Simulation summary

Formula  Symmetry  Case  lab value  Theory  Atomic volume [Å^3/atom]
BRu  P-6m2, #187  (11-20) in-plane biaxial strain of +2.4%  -  PET-OMAD-S (machine-learned potential)  10.2
Ge₂Ti₂VZr  P-4m2, #115  (001) in-plane biaxial strain of -0.5%  -  PET-OMat-S (machine-learned potential)  16.8
fcc Ir  -  +1.6% uniaxial deformation along [110]  unstrained Ir (Fm-3m): volume 14.15 Å³/atom (diffraction)  vdW-DF-cx  14.3
O₂Ti(B)  C2/m, #12  -0.5% uniaxial deformation along [010]  unstrained TiO2 (P42/mnm): volume 10.38 Å³/atom (diffraction)  GFN1-xTB (tight binding)  10.6
AgAuAl2O4  P-6m2  at 10 GPa  -  LDA  10.3
SrScNiAs2  I-4m2  -  -  PET-OMat-S (machine-learned potential)  21.6
Al₄NiPt  P4/mmm, #123  -  -  LDA  15.7
PtRh  R-3m, #166  -  -  optB88-vdW  14.9
In4GaP4Sb  Imm2  at 1.5 GPa  -  r²SCAN+SOC  25.7
K2PdO2  Immm  -  -  B3PW91  16.5
Cd₃GaLa₄  R-3m, #166  -  -  r²SCAN+SOC  29.5
BaSrBi10  C2/m  -  -  HSE06  34.1
Li₂O₃Pt  C2/m, #12  -  -  r²SCAN+D3(BJ)  9.1
RbBiO2  C2/c  -  -  r²SCAN  21.4
Ga5Al3TeSe7  P3m1  -2.25% biaxial strain in the (0001) plane  -  PET-OMat-S+D3(BJ) (machine-learned potential)  24.3
chalcopyrite MgSnAs2  I-42d  -  -  PET-OMAD-S (machine-learned potential)  27.6
SrPbP  P4/nmm  -  -  MACE-MPA-0 (machine-learned potential)  30.9
HfSi₆TaZr  P2, #3  -  -  PET-OMAD-S (machine-learned potential)  15.4
CF₂Sc₂  P-3m1, #164  -  -  GGA-PBEsol  12.8
CTiV  I-42d, #122  -  -  GGA-PBEsol  11.8
wurtz-stannite Ag₂CdS₄Si  -  -  -  r²SCAN  22.2
KO₄Rb₂Tc  I-4, #82  pressurized to 5 GPa  -  optB88-vdW  17.7
Ti2GaN  R-3m  -  -  HSE06  12.8
PdSi₂Ta₂  Immm, #71  -  -  GGA-PBEsol  14.9